Relaxed structures from a DFT study of Fe on Al's site in Y3Al5O12 (Ia-3d)

They can include metastable forms and reference structures, such as a clean host or a free molecule. Learned potentials proposed many of the starting structures, and made any amorphous part.

A periodic cell (Al39FeO96Y24, charge +1, atomic moments summing to 3.8 μB), relaxed in r2SCAN:
160
Lattice="0 0 -12.0104 0 12.0104 0 12.0104 0 0" pbc="T T T"
Al 9.003 1.496 -12.007
Al 3.009 4.496 -12.003
Al 3.003 10.501 -12.002
O 5.391 1.759 -11.615
O 6.605 4.206 -11.643
O 0.606 7.785 -11.643
O 11.412 10.22 -11.641
O 7.777 0.36 -11.402
O 4.221 5.632 -11.404
O 10.226 6.37 -11.404
O 1.8 11.649 -11.389
O 9.614 2.626 -10.794
O 2.422 3.343 -10.785
O 8.406 8.631 -10.798
O 3.613 9.354 -10.806
Al 6.006 2.996 -10.504
Y 12.002 3.009 -10.507
Y 6.034 8.94 -10.51
Al 12.007 8.998 -10.512
O 11.644 0.606 -10.222
O 0.372 5.389 -10.221
O 6.379 6.6 -10.226
O 5.676 11.31 -10.174
O 8.641 4.791 -9.615
O 2.633 7.205 -9.623
O 9.386 10.796 -9.617
O 3.347 1.243 -9.52
O 7.232 2.401 -9.379
O 4.793 3.612 -9.369
O 10.791 8.401 -9.378
O 1.214 9.6 -9.38
Y 1.463 0 -9.008
Fe 4.52 0 -9.008
Y 7.554 0 -9.008
Al 10.514 0 -9.008
Al 9.011 3.009 -9.01
Al 2.99 3.058 -8.97
Al 1.495 6.005 -9.008
Y 4.506 6.006 -9.007
Al 7.514 6.005 -9.008
Y 10.509 6.006 -9.007
Al 2.99 8.952 -9.046
Al 9.011 9.002 -9.005
O 1.214 2.41 -8.636
O 10.792 3.61 -8.637
O 4.793 8.399 -8.647
O 7.232 9.61 -8.637
O 3.347 10.767 -8.497
O 9.386 1.214 -8.399
O 2.632 4.806 -8.393
O 8.641 7.219 -8.4
O 5.676 0.701 -7.842
O 6.378 5.411 -7.79
O 0.372 6.622 -7.794
O 11.643 11.405 -7.794
Al 12.008 3.013 -7.504
Y 6.034 3.07 -7.505
Al 6.006 9.015 -7.511
Y 12.002 9.002 -7.508
O 3.613 2.656 -7.21
O 8.406 3.379 -7.218
O 2.422 8.668 -7.23
O 9.614 9.385 -7.222
O 1.8 0.361 -6.627
O 10.227 5.641 -6.611
O 4.22 6.379 -6.612
O 7.777 11.65 -6.614
O 11.411 1.79 -6.375
O 0.606 4.225 -6.373
O 6.605 7.805 -6.373
O 5.391 10.252 -6.401
Al 12.007 0.003 -6.003
Al 3.002 1.51 -6.014
Y 9.02 1.511 -6.002
Y 3.001 4.513 -5.985
Al 9.012 4.514 -6.002
Al 0 6.011 -6.005
Al 6.006 6.02 -5.997
Al 3.009 7.515 -6.012
Y 9.013 7.512 -6.003
Y 2.981 10.509 -5.953
Al 9.002 10.514 -6.008
Al 6.018 12.004 -5.958
O 6.595 1.786 -5.651
O 5.404 4.232 -5.625
O 11.403 7.797 -5.636
O 0.605 10.225 -5.635
O 4.224 0.371 -5.421
O 7.793 5.644 -5.4
O 1.789 6.389 -5.406
O 10.218 11.646 -5.406
O 2.396 2.626 -4.787
O 9.611 3.375 -4.791
O 3.61 8.642 -4.788
O 8.397 9.386 -4.79
Al 5.997 3.003 -4.505
Y 12.007 3.011 -4.503
Y 6.011 8.998 -4.504
Al 12.004 9.01 -4.502
O 0.371 0.603 -4.221
O 11.642 5.404 -4.218
O 5.636 6.619 -4.212
O 6.372 11.403 -4.21
O 8.635 1.214 -3.616
O 3.369 4.791 -3.61
O 9.375 7.223 -3.607
O 2.635 10.801 -3.617
O 4.786 2.391 -3.371
O 7.218 3.599 -3.374
O 1.214 8.408 -3.373
O 10.792 9.618 -3.37
Al 1.496 0 -3.003
Y 4.5 0 -3.002
Al 7.512 0 -3.003
Y 10.51 0 -3.002
Al 3.001 3.007 -3.007
Al 9.007 3.002 -3.002
Y 1.496 6.005 -3.003
Al 4.502 6.005 -3.003
Y 7.51 6.005 -3.003
Al 10.507 6.005 -3.003
Al 3.001 9.004 -2.998
Al 9.008 9.008 -3.003
O 10.792 2.393 -2.635
O 1.214 3.602 -2.633
O 7.218 8.411 -2.631
O 4.786 9.619 -2.633
O 2.634 1.209 -2.388
O 9.375 4.787 -2.399
O 3.369 7.219 -2.396
O 8.635 10.796 -2.389
O 6.372 0.609 -1.795
O 5.635 5.391 -1.793
O 11.642 6.605 -1.787
O 0.371 11.408 -1.784
Y 6.011 3.013 -1.502
Al 12.005 3.001 -1.503
Al 5.997 9.007 -1.5
Y 12.008 8.999 -1.503
O 8.398 2.624 -1.215
O 3.61 3.369 -1.217
O 9.612 8.635 -1.215
O 2.396 9.384 -1.219
O 10.218 0.365 -0.599
O 1.789 5.62 -0.6
O 7.793 6.366 -0.606
O 4.224 11.64 -0.584
O 0.605 1.786 -0.37
O 11.403 4.214 -0.369
O 5.404 7.778 -0.379
O 6.595 10.225 -0.355
Y 2.981 1.502 -0.051
Al 6.018 0.007 -0.047
Y 9.013 4.499 -0.002
Al 0 6 0
Al 6.006 5.991 -0.008
Y 3 7.497 -0.021
Al 9.012 7.496 -0.003
Y 9.02 10.5 -0.004
Al 12.007 12.008 -0.002

A periodic cell (Al39FeO96Y24, charge +3, atomic moments summing to 1.9 μB), relaxed in r2SCAN:
160
Lattice="0 0 -12.0104 0 12.0104 0 12.0104 0 0" pbc="T T T"
Al 8.983 1.494 -12.006
Al 3.021 4.49 -12.002
Al 0.001 5.999 -12.008
Al 3.002 10.508 -11.993
O 5.384 1.764 -11.635
O 6.61 4.199 -11.635
O 0.62 7.787 -11.625
O 11.427 10.233 -11.622
O 7.742 0.354 -11.391
O 4.229 5.623 -11.395
O 10.23 6.366 -11.391
O 1.812 11.667 -11.357
O 9.592 2.615 -10.785
O 2.463 3.308 -10.774
O 8.406 8.629 -10.792
O 3.624 9.383 -10.772
Al 6.005 2.985 -10.51
Y 11.999 3.008 -10.526
Y 6.054 8.869 -10.515
Al 0.025 9.012 -10.502
O 11.645 0.615 -10.209
O 0.376 5.37 -10.219
O 6.383 6.596 -10.223
O 5.535 11.418 -10.176
O 3.473 1.168 -9.599
O 8.641 4.777 -9.602
O 2.634 7.186 -9.631
O 9.373 10.809 -9.623
O 7.196 2.349 -9.351
O 4.794 3.603 -9.366
O 10.812 8.43 -9.37
O 1.267 9.627 -9.362
Al 2.994 8.883 -9.056
Y 1.418 0 -9.008
Fe 4.504 -0.001 -9.01
Y 7.59 0 -9.008
Al 10.509 0 -9.008
Al 9.017 3.004 -9.007
Al 2.994 3.128 -8.959
Al 1.483 6.005 -9.008
Y 4.516 6.006 -9.008
Al 7.527 6.005 -9.007
Y 10.514 6.006 -9.007
Al 9.017 9.007 -9.008
O 1.267 2.383 -8.654
O 7.196 9.661 -8.665
O 10.812 3.581 -8.645
O 4.794 8.409 -8.65
O 9.373 1.202 -8.393
O 2.634 4.824 -8.384
O 8.641 7.234 -8.412
O 3.474 10.843 -8.416
O 5.533 0.59 -7.841
O 6.383 5.415 -7.792
O 0.376 6.641 -7.797
O 11.645 11.395 -7.806
Al 0.025 2.998 -7.514
Y 6.053 3.142 -7.501
Al 6.006 9.025 -7.505
Y 11.999 9.002 -7.49
O 3.624 2.627 -7.244
O 8.406 3.381 -7.223
O 2.463 8.703 -7.241
O 9.593 9.397 -7.231
O 1.812 0.344 -6.659
O 10.23 5.644 -6.624
O 4.228 6.388 -6.62
O 7.741 11.656 -6.625
O 11.426 1.778 -6.394
O 0.62 4.223 -6.39
O 6.61 7.812 -6.38
O 5.384 10.246 -6.381
Al 12.002 -0.001 -6.004
Al 3.003 1.502 -6.022
Y 9.019 1.518 -5.999
Y 3 4.526 -5.977
Al 9.021 4.517 -6.004
Al 0.001 6.012 -6.007
Al 6.01 6.032 -5.99
Al 3.02 7.521 -6.013
Y 9.017 7.517 -5.995
Al 8.983 10.517 -6.01
Y 2.954 10.503 -5.866
Al 6.014 11.962 -5.88
O 6.545 1.767 -5.701
O 5.402 4.239 -5.628
O 11.399 7.803 -5.637
O 0.602 10.226 -5.627
O 4.214 0.358 -5.405
O 7.797 5.648 -5.408
O 1.791 6.398 -5.42
O 10.207 11.648 -5.427
O 2.398 2.628 -4.809
O 9.62 3.37 -4.8
O 3.606 8.631 -4.768
O 8.389 9.393 -4.785
Al 5.988 2.994 -4.518
Y 12.002 3.013 -4.513
Y 6.009 8.98 -4.482
Al 11.998 9.007 -4.491
O 0.367 0.596 -4.231
O 11.645 5.406 -4.224
O 5.638 6.627 -4.211
O 6.374 11.387 -4.184
O 8.632 1.211 -3.638
O 3.369 4.796 -3.624
O 9.374 7.226 -3.602
O 2.625 10.795 -3.593
O 4.78 2.387 -3.385
O 7.217 3.588 -3.396
O 1.211 8.41 -3.36
O 10.788 9.627 -3.364
Al 1.481 0 -3.003
Y 4.492 0 -3.002
Al 7.525 0 -3.003
Y 10.505 0 -3.002
Al 2.998 3.018 -3.029
Al 9.007 3.001 -3.009
Y 1.495 6.005 -3.003
Al 4.504 6.005 -3.002
Y 7.513 6.005 -3.003
Al 10.509 6.005 -3.003
Al 2.998 8.993 -2.976
Al 9.007 9.009 -2.996
O 10.788 2.384 -2.641
O 1.211 3.6 -2.646
O 7.217 8.422 -2.61
O 4.78 9.623 -2.62
O 2.625 1.215 -2.411
O 9.374 4.784 -2.404
O 3.369 7.214 -2.381
O 8.632 10.799 -2.367
O 6.374 0.624 -1.822
O 5.638 5.384 -1.794
O 11.645 6.604 -1.781
O 0.367 11.416 -1.774
Y 6.009 3.031 -1.523
Al 11.998 3.003 -1.514
Al 5.988 9.016 -1.487
Y 12.002 8.997 -1.492
O 8.389 2.618 -1.221
O 3.606 3.379 -1.236
O 9.62 8.64 -1.205
O 2.398 9.382 -1.196
O 10.207 0.363 -0.578
O 1.791 5.612 -0.585
O 7.797 6.362 -0.598
O 4.215 11.652 -0.599
O 0.602 1.785 -0.378
O 11.399 4.207 -0.368
O 5.402 7.771 -0.377
O 6.546 10.244 -0.305
Al 6.014 0.049 -0.125
Y 2.954 1.507 -0.139
Al 12.002 0.001 -0.001
Y 9.017 4.494 -0.011
Al 6.01 5.978 -0.015
Y 3 7.485 -0.028
Al 9.021 7.493 -0.001
Y 9.02 10.492 -0.006

A periodic cell (Al39FeO96Y24, charge -2, atomic moments summing to 3 μB), relaxed in r2SCAN:
160
Lattice="0 0 -12.0104 0 12.0104 0 12.0104 0 0" pbc="T T T"
Y 9 4.509 -12.002
Al 5.999 6.014 -12.007
Y 3.004 7.52 -12.004
Al 3.019 10.511 -12.008
Y 8.994 10.523 -11.993
Al 0.007 12.008 -12.005
Y 3.011 1.503 -11.942
O 0.585 7.79 -11.659
O 11.39 10.216 -11.653
O 5.408 1.78 -11.646
O 6.598 4.219 -11.646
O 7.821 0.397 -11.462
O 4.213 5.649 -11.422
O 10.213 6.378 -11.417
O 1.779 11.617 -11.438
O 9.626 2.645 -10.802
O 2.338 3.465 -10.807
O 8.399 8.638 -10.795
O 3.598 9.372 -10.788
Y 0.012 2.984 -10.495
Al 5.987 3 -10.507
Al 11.979 8.993 -10.523
Y 5.994 9.076 -10.511
O 5.789 11.292 -10.35
O 11.64 0.601 -10.228
O 0.349 5.423 -10.225
O 6.371 6.593 -10.228
O 3.216 1.342 -9.726
O 8.634 4.797 -9.62
O 2.625 7.204 -9.63
O 9.376 10.79 -9.609
O 7.227 2.43 -9.402
O 4.775 3.63 -9.387
O 10.774 8.387 -9.383
O 1.184 9.557 -9.405
Y 1.588 0 -9.008
Fe 4.502 -0.001 -9.007
Y 7.417 0 -9.009
Al 10.508 0.001 -9.008
Al 2.97 3.029 -9.025
Al 8.998 2.997 -9.011
Al 1.489 6.005 -9.008
Y 4.504 6.005 -9.007
Al 7.497 6.005 -9.008
Y 10.497 6.006 -9.008
Al 2.97 8.981 -8.99
Al 8.998 9.014 -9.005
O 1.185 2.454 -8.611
O 10.774 3.624 -8.633
O 4.775 8.38 -8.628
O 7.227 9.581 -8.615
O 9.376 1.221 -8.407
O 2.624 4.807 -8.385
O 8.633 7.214 -8.395
O 3.216 10.668 -8.289
O 6.371 5.418 -7.788
O 0.349 6.588 -7.791
O 11.64 11.41 -7.787
O 5.79 0.72 -7.666
Y 5.995 2.935 -7.505
Al 11.979 3.017 -7.493
Y 0.012 9.026 -7.521
Al 5.987 9.011 -7.509
O 3.598 2.638 -7.228
O 8.399 3.373 -7.221
O 2.337 8.546 -7.209
O 9.626 9.366 -7.214
O 1.779 0.394 -6.578
O 10.213 5.633 -6.598
O 4.213 6.361 -6.593
O 7.821 11.613 -6.555
O 11.39 1.794 -6.363
O 0.585 4.22 -6.357
O 6.598 7.792 -6.37
O 5.408 10.231 -6.37
Y 3.011 10.508 -6.073
Al 0.007 0.003 -6.011
Al 6.036 0.018 -5.979
Al 3.018 1.499 -6.008
Y 8.994 1.487 -6.024
Y 3.005 4.491 -6.012
Al 8.997 4.497 -6.002
Al 5.999 5.997 -6.009
Al 12.004 6.003 -6
Al 2.992 7.484 -5.987
Y 9 7.502 -6.014
Al 9.037 10.496 -5.991
O 5.398 4.209 -5.631
O 11.409 7.787 -5.635
O 0.606 10.223 -5.635
O 6.669 1.799 -5.543
O 4.231 0.38 -5.378
O 7.786 5.632 -5.396
O 1.781 6.352 -5.379
O 10.242 11.636 -5.384
O 2.408 2.638 -4.79
O 9.607 3.373 -4.785
O 3.607 8.634 -4.799
O 8.42 9.36 -4.788
Y 0.005 2.994 -4.499
Al 6.014 3.021 -4.482
Al 0.008 9.005 -4.512
Y 6.001 9.015 -4.517
O 0.372 0.613 -4.211
O 11.636 5.396 -4.211
O 5.633 6.602 -4.218
O 6.381 11.388 -4.201
O 8.657 1.217 -3.585
O 3.372 4.79 -3.6
O 9.379 7.214 -3.613
O 2.635 10.79 -3.59
O 4.793 2.415 -3.359
O 1.219 8.399 -3.377
O 10.803 9.601 -3.376
O 7.224 3.629 -3.349
Al 1.509 0 -3.003
Y 4.502 0.001 -3.003
Al 7.517 0 -3.003
Y 10.52 0 -3.002
Al 3.007 2.999 -2.994
Al 9.012 3.008 -3.001
Y 1.501 6.005 -3.003
Al 4.502 6.005 -3.003
Y 7.503 6.005 -3.003
Al 10.507 6.006 -3.003
Al 3.007 9.012 -3.011
Al 9.012 9.003 -3.005
O 7.224 8.382 -2.656
O 10.803 2.41 -2.63
O 1.22 3.611 -2.629
O 4.792 9.597 -2.647
O 2.635 1.22 -2.415
O 9.379 4.797 -2.394
O 3.371 7.221 -2.406
O 8.657 10.793 -2.42
O 6.381 0.623 -1.804
O 5.633 5.408 -1.787
O 11.636 6.614 -1.795
O 0.372 11.398 -1.795
Al 0.009 3.006 -1.494
Y 6.001 2.997 -1.488
Y 0.005 9.017 -1.506
Al 6.014 8.99 -1.524
O 8.421 2.651 -1.218
O 3.607 3.377 -1.206
O 9.607 8.637 -1.221
O 2.407 9.372 -1.216
O 10.242 0.375 -0.621
O 1.782 5.659 -0.627
O 7.786 6.379 -0.61
O 4.231 11.631 -0.627
O 6.668 10.212 -0.462
O 0.606 1.788 -0.37
O 11.409 4.223 -0.37
O 5.398 7.802 -0.374
Al 9.037 1.515 -0.015
Al 2.992 4.526 -0.018
Al 12.004 6.008 -0.005
Al 8.997 7.514 -0.003
Al 6.036 11.993 -0.027

A periodic cell (Al39FeO96Y24, atomic moments summing to 4.8 μB), relaxed in r2SCAN:
160
Lattice="0 0 -12.0104 0 12.0104 0 12.0104 0 0" pbc="T T T"
Al 3.006 10.511 -12.009
O 5.403 1.779 -11.636
O 6.605 4.217 -11.641
O 0.601 7.794 -11.645
O 11.4 10.222 -11.645
O 7.804 0.376 -11.42
O 4.215 5.641 -11.406
O 10.22 6.375 -11.408
O 1.786 11.638 -11.408
O 9.617 2.637 -10.797
O 2.382 3.397 -10.799
O 8.4 8.639 -10.796
O 3.604 9.382 -10.787
Al 6.001 3.001 -10.507
Y 12.006 3.007 -10.507
Y 6.013 9 -10.517
Al 11.996 9.002 -10.513
O 5.709 11.359 -10.268
O 11.639 0.603 -10.224
O 0.362 5.404 -10.223
O 6.371 6.608 -10.223
O 3.3 1.259 -9.658
O 8.634 4.792 -9.614
O 2.629 7.214 -9.618
O 9.378 10.794 -9.612
O 7.22 2.4 -9.38
O 4.784 3.606 -9.376
O 10.785 8.398 -9.378
O 1.202 9.598 -9.384
Y 1.487 0 -9.008
Fe 4.505 0 -9.008
Y 7.521 -0.001 -9.008
Al 10.508 0 -9.008
Al 2.984 3.027 -9.009
Al 9.004 3.005 -9.01
Al 1.494 6.005 -9.007
Y 4.503 6.006 -9.007
Al 7.503 6.005 -9.008
Y 10.503 6.006 -9.007
Al 2.984 8.984 -9.006
Al 9.004 9.006 -9.006
O 1.202 2.412 -8.632
O 10.785 3.614 -8.637
O 4.783 8.405 -8.639
O 7.22 9.61 -8.637
O 9.378 1.217 -8.405
O 2.629 4.796 -8.397
O 8.634 7.219 -8.401
O 3.3 10.752 -8.357
O 6.371 5.402 -7.793
O 0.362 6.607 -7.792
O 11.639 11.407 -7.792
O 5.709 0.651 -7.748
Y 6.013 3.01 -7.499
Al 11.996 3.008 -7.502
Al 6.001 9.01 -7.509
Y 12.006 9.004 -7.509
O 3.604 2.628 -7.229
O 8.4 3.371 -7.219
O 2.382 8.613 -7.216
O 9.617 9.374 -7.219
O 1.786 0.372 -6.608
O 10.22 5.635 -6.607
O 4.215 6.37 -6.609
O 7.804 11.634 -6.596
O 11.4 1.789 -6.371
O 0.601 4.217 -6.371
O 6.604 7.794 -6.375
O 5.403 10.232 -6.38
Al 0.003 0.002 -6.004
Al 6.023 0.002 -5.98
Al 3.005 1.499 -6.007
Y 9.009 1.499 -6.001
Y 3.002 4.499 -6.005
Al 9.005 4.503 -6.003
Al 6.001 6.005 -6.004
Al 12.008 6.003 -6.003
Al 3 7.497 -5.999
Y 9.006 7.505 -6.005
Y 2.994 10.502 -5.997
Al 9.021 10.505 -6
O 6.625 1.792 -5.611
O 5.398 4.217 -5.632
O 11.406 7.79 -5.635
O 0.606 10.222 -5.637
O 4.223 0.369 -5.402
O 7.788 5.635 -5.401
O 1.786 6.365 -5.395
O 10.231 11.64 -5.394
O 2.403 2.633 -4.791
O 9.611 3.373 -4.788
O 3.608 8.635 -4.791
O 8.405 9.374 -4.79
Y 0.001 3.002 -4.502
Al 6.007 3.009 -4.495
Al 0.002 9.006 -4.505
Y 6.005 9.007 -4.509
O 0.373 0.607 -4.216
O 11.641 5.398 -4.215
O 5.635 6.611 -4.217
O 6.378 11.4 -4.211
O 8.645 1.215 -3.604
O 3.372 4.79 -3.608
O 9.377 7.218 -3.61
O 2.636 10.795 -3.605
O 4.792 2.399 -3.366
O 7.221 3.613 -3.363
O 1.218 8.403 -3.373
O 10.798 9.61 -3.372
Al 1.505 0 -3.003
Y 4.504 0.001 -3.002
Al 7.513 0 -3.003
Y 10.514 0 -3.002
Al 3.005 3.004 -3.003
Al 9.009 3.005 -3.001
Y 1.501 6.005 -3.003
Al 4.503 6.005 -3.003
Y 7.507 6.004 -3.003
Al 10.509 6.005 -3.003
Al 3.005 9.007 -3.003
Al 9.009 9.006 -3.004
O 10.797 2.401 -2.632
O 1.218 3.607 -2.633
O 7.221 8.397 -2.643
O 4.791 9.612 -2.638
O 2.636 1.215 -2.399
O 9.377 4.792 -2.396
O 3.372 7.22 -2.398
O 8.644 10.795 -2.401
O 6.378 0.611 -1.795
O 5.635 5.4 -1.788
O 11.641 6.612 -1.79
O 0.373 11.404 -1.789
Al 0.002 3.005 -1.5
Y 6.006 3.004 -1.496
Y 0.001 9.008 -1.503
Al 6.007 9.001 -1.511
O 8.406 2.637 -1.214
O 3.609 3.376 -1.214
O 9.611 8.637 -1.217
O 2.402 9.377 -1.215
O 10.232 0.371 -0.61
O 1.786 5.645 -0.611
O 7.788 6.375 -0.605
O 4.223 11.642 -0.603
O 0.606 1.789 -0.368
O 11.406 4.22 -0.37
O 5.398 7.793 -0.373
O 6.625 10.218 -0.395
Y 2.994 1.509 -0.007
Al 9.021 1.505 -0.006
Al 3 4.513 -0.006
Y 9.007 4.506 0
Al 6.001 6.005 -0.001
Al 12.008 6.007 -0.002
Y 3.001 7.511 -0.001
Al 9.005 7.507 -0.003
Y 9.01 10.511 -0.004
Al 0.003 12.009 -0.002
Al 6.024 12.009 -0.026

A periodic cell (Al39FeO96Y24, charge +2, atomic moments summing to 2.9 μB), relaxed in r2SCAN:
160
Lattice="0 0 -12.0104 0 12.0104 0 12.0104 0 0" pbc="T T T"
Al 3.016 4.493 -12.001
Al 0.003 5.999 -12.009
Al 3 10.507 -11.997
O 5.387 1.77 -11.633
O 6.607 4.207 -11.639
O 0.616 7.787 -11.634
O 11.414 10.227 -11.63
O 7.767 0.363 -11.403
O 4.226 5.628 -11.395
O 10.23 6.369 -11.398
O 1.794 11.654 -11.384
O 9.604 2.623 -10.791
O 2.446 3.322 -10.779
O 8.403 8.631 -10.794
O 3.621 9.385 -10.778
Al 6.008 2.99 -10.512
Y 12.001 3.003 -10.519
Y 6.042 8.909 -10.509
Al 0.012 9.006 -10.508
O 11.639 0.61 -10.217
O 0.374 5.377 -10.22
O 6.377 6.608 -10.22
O 5.636 11.427 -10.164
O 3.372 1.156 -9.591
O 8.638 4.783 -9.607
O 2.633 7.199 -9.622
O 9.379 10.802 -9.618
O 7.214 2.376 -9.365
O 4.79 3.591 -9.37
O 10.805 8.416 -9.372
O 1.241 9.616 -9.371
Y 1.433 0 -9.008
Fe 4.504 0 -9.009
Y 7.575 0 -9.008
Al 10.509 0 -9.008
Al 9.015 3.007 -9.009
Al 2.99 3.089 -8.968
Al 1.487 6.005 -9.008
Y 4.509 6.006 -9.008
Al 7.519 6.006 -9.007
Y 10.508 6.006 -9.008
Al 2.99 8.922 -9.048
Al 9.015 9.004 -9.006
O 7.214 9.634 -8.651
O 1.241 2.395 -8.645
O 10.805 3.595 -8.643
O 4.79 8.421 -8.646
O 9.379 1.209 -8.398
O 2.633 4.812 -8.393
O 8.638 7.228 -8.407
O 3.372 10.855 -8.425
O 5.635 0.581 -7.853
O 6.376 5.404 -7.796
O 0.374 6.634 -7.796
O 11.639 11.4 -7.799
Al 0.012 3.005 -7.508
Y 6.042 3.102 -7.507
Al 6.008 9.021 -7.504
Y 12.001 9.008 -7.496
O 3.621 2.625 -7.238
O 8.403 3.379 -7.222
O 2.446 8.69 -7.236
O 9.605 9.388 -7.224
O 1.794 0.357 -6.632
O 10.23 5.642 -6.617
O 4.225 6.384 -6.621
O 7.767 11.647 -6.613
O 11.414 1.784 -6.385
O 0.616 4.224 -6.382
O 6.607 7.804 -6.377
O 5.387 10.241 -6.382
Al 12.004 0.002 -6.001
Al 3 1.504 -6.018
Y 9.017 1.511 -6.005
Y 3.004 4.517 -5.99
Al 9.016 4.514 -6.006
Al 0.003 6.012 -6.006
Al 6.008 6.023 -5.996
Al 3.016 7.518 -6.015
Y 9.011 7.51 -6.001
Al 8.996 10.511 -6.003
Y 2.966 10.509 -5.906
Al 6.017 11.971 -5.919
O 6.562 1.771 -5.687
O 5.404 4.231 -5.632
O 11.402 7.801 -5.636
O 0.605 10.225 -5.628
O 4.218 0.362 -5.417
O 7.794 5.643 -5.405
O 1.793 6.392 -5.415
O 10.214 11.646 -5.413
O 2.401 2.631 -4.802
O 9.616 3.372 -4.798
O 3.604 8.636 -4.777
O 8.392 9.384 -4.784
Al 5.991 2.993 -4.515
Y 12.007 3.007 -4.507
Y 6.004 8.993 -4.491
Al 12.002 9.008 -4.494
O 0.37 0.601 -4.225
O 11.643 5.404 -4.222
O 5.637 6.622 -4.213
O 6.375 11.396 -4.196
O 8.634 1.212 -3.631
O 3.37 4.795 -3.619
O 9.375 7.225 -3.604
O 2.631 10.799 -3.604
O 4.782 2.387 -3.38
O 7.215 3.593 -3.39
O 1.214 8.408 -3.365
O 10.788 9.62 -3.366
Al 1.489 0 -3.003
Y 4.499 0 -3.002
Al 7.521 0 -3.003
Y 10.51 0 -3.002
Al 3 3.012 -3.02
Al 9.005 3.001 -3.009
Y 1.495 6.005 -3.003
Al 4.504 6.005 -3.002
Y 7.513 6.005 -3.003
Al 10.509 6.005 -3.002
Al 3 8.999 -2.985
Al 9.005 9.009 -2.996
O 10.788 2.391 -2.639
O 1.214 3.602 -2.64
O 7.215 8.417 -2.616
O 4.782 9.624 -2.624
O 2.631 1.212 -2.401
O 9.375 4.785 -2.402
O 3.37 7.216 -2.386
O 8.634 10.799 -2.374
O 6.375 0.615 -1.809
O 5.637 5.389 -1.792
O 11.643 6.606 -1.783
O 0.37 11.411 -1.78
Y 6.004 3.018 -1.514
Al 12.002 3.002 -1.512
Al 5.992 9.017 -1.49
Y 12.007 9.004 -1.498
O 8.392 2.626 -1.221
O 3.604 3.375 -1.228
O 9.616 8.639 -1.208
O 2.401 9.379 -1.204
O 10.213 0.365 -0.592
O 1.793 5.618 -0.591
O 7.794 6.368 -0.6
O 4.218 11.649 -0.587
O 0.605 1.786 -0.377
O 11.402 4.21 -0.369
O 5.403 7.78 -0.373
O 6.563 10.239 -0.319
Al 6.018 0.04 -0.086
Y 2.966 1.502 -0.099
Al 12.004 -0.001 -0.004
Al 8.996 1.5 -0.002
Y 9.011 4.501 -0.004
Al 6.008 5.988 -0.009
Y 3.003 7.494 -0.015
Al 9.016 7.496 0.001
Y 9.017 10.499 0

A periodic cell (Al19FeO48Y12, charge +3, net moment 2 μB), relaxed in HSE06:
80
Lattice="6.0052 6.0052 -6.0052 6.0052 6.0052 6.0052 6.0052 -6.0052 -6.0052" pbc="T T T"
O 11.654 0.632 -10.197
Al 10.509 0 -9.009
Al 9.014 2.988 -8.978
O 13.274 2.402 -8.639
O 9.365 1.188 -8.376
Al 12.023 3.009 -7.502
O 8.408 3.385 -7.2
O 7.744 -0.371 -6.607
O 6.606 -4.196 -6.389
O 11.438 1.756 -6.404
O 12.561 4.24 -6.316
Al 6 -5.975 -5.991
Al 8.997 -1.507 -5.999
Y 9.018 1.498 -6.031
Al 9.024 4.517 -5.984
Y 15.023 4.507 -5.981
Al 6.02 -0.059 -5.86
O 6.556 1.765 -5.697
O 10.211 -0.368 -5.42
O 7.83 5.684 -5.356
O 13.749 6.376 -5.405
O 8.459 -2.693 -4.769
O 14.414 2.619 -4.812
O 9.634 3.364 -4.782
Y 5.995 -3.029 -4.501
Y 12.056 2.854 -4.522
Al 6.018 2.996 -4.51
O 6.379 -0.657 -4.172
O 12.383 0.579 -4.231
O 11.511 5.437 -4.151
O 8.635 1.168 -3.661
O 15.37 4.817 -3.636
O 9.509 7.154 -3.571
O 4.803 2.415 -3.372
O 7.269 3.603 -3.373
O 13.188 8.357 -3.324
Al 8.995 2.857 -3.063
Y 4.495 0 -3.003
Al 7.507 0 -3.004
Y 10.518 0 -3.004
Al 15.019 3.018 -3.035
Y 7.428 6.005 -3.004
Fe 10.51 6.005 -3.003
Y 13.592 6.005 -3.003
Al 8.995 -2.857 -2.944
O 10.794 2.386 -2.659
O 13.188 3.653 -2.683
O 4.802 -2.415 -2.635
O 2.63 1.227 -2.424
O 9.509 4.856 -2.436
O 8.635 -1.168 -2.346
O 11.511 6.573 -1.856
O 6.379 0.657 -1.835
O 5.649 5.372 -1.816
Y 5.995 3.028 -1.505
Al 11.995 3.024 -1.515
Y 12.057 9.156 -1.485
O 8.459 2.693 -1.238
O 3.575 3.4 -1.248
O 9.633 8.646 -1.226
O 7.83 6.326 -0.652
O 4.22 -0.345 -0.617
O 10.211 0.368 -0.588
O 11.385 4.228 -0.363
Al 6.02 0.059 -0.147
Y 2.958 1.517 -0.149
Al 8.997 1.507 -0.008
Al 6 5.974 -0.016
Al 9.024 7.493 -0.023
Y 8.963 4.488 0.147
O 5.38 1.778 0.362
O 6.606 4.196 0.382
O 11.438 10.254 0.397
O 10.226 6.35 0.616
O 9.581 2.606 1.246
Al 5.99 2.981 1.513
O 8.636 4.778 2.422
O 4.789 3.62 2.657
Al 7.507 6.005 3.002
O 6.378 5.426 4.229
